Nb5Cu4Si4 (I4/m): calculated and measured properties

Lattice constant c: measured: 3.6 Å (tetragonal, X-ray diffraction) | calculated: DFT (r2SCAN) 3.593 Å; DFT (PBE) 3.612 Å
Volume: measured: 14.38 Å³/atom (diffraction) | calculated: MACE-MPA-0 (machine-learned potential) 14.45 Å³/atom; DFT-LDA 13.79 Å³/atom; DFT (r2SCAN) 14.31 Å³/atom; DFT (PBE) 14.55 Å³/atom
Lattice constant a: measured: 10.191 Å (tetragonal, X-ray diffraction) | calculated: DFT (PBE) 10.23 Å; DFT (r2SCAN) 10.18 Å